Simulation summary

formula; space group; system; theory; remark; result; experiment
In2Ga2AlP5; I-4m2, No. 119; -; rev-vdW-DF2; -; volume 23.0 Å^3/atom; -
TiTaCr4; F-43m, No. 216; -; HSE; -; "density of states within about 0.2 eV of the Fermi energy 0.396 states/eV per atom; VRH shear modulus G 86.04 GPa; VRH-averaged elastic modulus E 232.1 GPa; elastic constant C11 341.9 GPa; elastic constant C12 211.8 GPa; elastic constant C44 103.8 GPa"; -
NiZnSi; Imma, No. 74; -; GGA-PBEsol; -; elastic Debye temperature θD 438.6 K; -
CaRhSn; P4/nmm, No. 129; -; HSE12s; without LO-TO splitting; highest phonon wavenumber at q = 0 (without LO–TO splitting) 211 cm-1; -
Ag2PtF6; R-3; -; DD-r²SCANH; -; theoretical electronic band gap 6.21 eV; -
Cs2BaPtO4; I-4m2, No. 119; -; HSE03; without LO-TO splitting; highest phonon wavenumber at q = 0 (without LO–TO splitting) 715 cm-1; -
MgZnSn2P3Sb; P1, No. 1; -; BEEF-vdW; -; theoretical electronic band gap 0.41 eV; -
Cs4BeP2; R-3m, No. 166; -; DFT-LDA; -; volume 36.7 Å^3/atom; -
TaNb2N3; R32, No. 155; -; GGA-PBEsol; -; volume 10.6 Å^3/atom; -
TiPt3; I4/mmm, No. 139; -; HSE; without LO-TO splitting; highest phonon wavenumber at q = 0 (without LO–TO splitting) 182 cm-1; -
Al4PN2Sb; P-4m2; -; HSE; -; wavenumber of the lowest-lying optical phonon at the Brillouin zone centre (negative if imaginary) 80.49 cm-1; -
Ca3MgO4; Cmmm; -0.8% uniaxial strain along [001]; r²SCAN+D3(BJ); without LO-TO splitting; highest phonon wavenumber at q = 0 (without LO–TO splitting) 548 cm-1; -
lead(II) oxide (PbO); P2_13, No. 198; in the unit cell of SnO; HSE; -; theoretical minimum direct band gap 2.994 eV; unstrained PbO (P4/nmm): smallest direct gap = 2.84 eV (300 K, optical absorption)
platinum (Pt); Im-3m, No. 229; -; optB88-vdW; -; volume 16.0 Å^3/atom; Pt (Fm-3m): volume = 15.08 Å³/atom (diffraction)
Ir3CuAl4; P4/mmm, No. 123; -; DFT-LDA; doubtful: it includes the strain energy of another functional's geometry; formation energy per atom -0.79 eV per atom; -
Ru2W2CN; I-4m2; -; GGA-PBEsol; -; wavenumber of the lowest-lying optical phonon at the Brillouin zone centre (negative if imaginary) -81.30 cm-1; -